DFT results

HSEsol run on Ti3SnSe8, sheet (remark: doubtful: the run may have ended in a false, metastable or unconverged electronic or spin state) finished: calculated band gap = 0.20 eV
EAM (force field) run on Ag1 Ti3 (space group Pm3̄m) finished: atomic volume = 18.0 Å3/atom [experiment: Ag1 Ti3 (P4/mmm): volume 17.31 Å³/atom (diffraction)]
PBEsol run on zinc-blende AlP (space group F-43m), on the lattice of GaP finished: low-frequency dielectric constant = 10.4 [experiment: unstrained AlP (zincblende, F-43m): static permittivity 9.8 (298 K)]
r2SCAN+D3(BJ) run on Al1 P1 Se4 (space group I222) finished: calculated direct band gap = 1.810 eV
PBEsol run on Ba2 S6 Sn1 Zr1 (space group P4/mmm) finished: DOS near EF (about ±0.2 eV) = 0.235 states/eV per atom
PBE+D3(BJ) run on TiReS3Se (space group P3m1), at 6 GPa finished: DOS near EF (about ±0.2 eV) = 0.741 states/eV per atom
r2SCAN run on H1 La1 O2 (space group P2₁/m), biaxial ε∥ = -4.5%, (001) plane finished: effective mass of electrons = 0.66 m₀
PBE run on Ni2Y (space group Fd-3m) finished: bulk modulus = 128 GPa